First-principles data

PBEsol run on HgZn2SSe2 in P3m1 (remark: without LO-TO splitting) finished: highest zone-center phonon = 303 cm-1
PBEsol run on LiYS2 in R3m (remark: without LO-TO splitting) finished: highest zone-center phonon = 323 cm-1
PBEsol run on ordered Ba0.5Ca0.5S in R-3m, +0.8% biaxial strain in the (0001) plane (remark: without LO-TO splitting) finished: highest zone-center phonon = 241 cm-1
PET-OMAD-S (machine-learned potential) run on Ba2TiTaO6 in P4/mmm (remark: without LO-TO splitting) finished: highest zone-center phonon = 605 cm-1
PBEsol run on ZnTe in P6422, +1.5% uniaxial strain along [0001] (remark: without LO-TO splitting) finished: highest zone-center phonon = 196 cm-1 [measured: unstrained ZnTe (zinc blende, F-43m): highest zone-centre phonon 177 cm⁻¹ (single crystal, 300 K, off-resonance Raman)]
PBEsol run on ordered ZnS0.4Se0.2Te0.4 in R3m (remark: without LO-TO splitting) finished: highest zone-center phonon = 324 cm-1
vdW-DF-cx run on 1T-titanium disulfide, +1.12% shear strain between [11-20] and [1-100] (remark: without LO-TO splitting) finished: highest zone-center phonon = 375 cm-1
r2SCAN run on wurtzite CdSe in P63mc, +0.5% biaxial strain in the (10-10) plane (remark: without LO-TO splitting) finished: highest zone-center phonon = 182 cm-1
SevenNet-l3i5 (machine-learned potential) run on AgCu7 in P4/mmm (remark: without LO-TO splitting) finished: highest zone-center phonon = 262 cm-1
r2SCAN+D3(BJ) run on AsP3O4F4 in P1 (remark: without LO-TO splitting) finished: highest zone-center phonon = 931 cm-1
PBEsol run on MnPtCoNi5 in P4/mmm (remark: without LO-TO splitting) finished: highest zone-center phonon = 276 cm-1
HISS run on AcLuTe3 in Cmcm (remark: without LO-TO splitting) finished: highest zone-center phonon = 165 cm-1
MACE-MPA-0 (machine-learned potential) run on KHgBiBr3Cl3 in P1 (remark: without LO-TO splitting) finished: highest zone-center phonon = 237 cm-1
PBEsol run on CsMgAuSe2 in Cmme, on the lattice of CsMgAuTe2 (remark: without LO-TO splitting) finished: highest zone-center phonon = 302 cm-1
r2SCAN run on ScAlN2 in R3m (remark: without LO-TO splitting) finished: highest zone-center phonon = 706 cm-1
r2SCAN run on AlZn3 in R-3m, -3% biaxial strain in the (0001) plane (remark: without LO-TO splitting) finished: highest zone-center phonon = 264 cm-1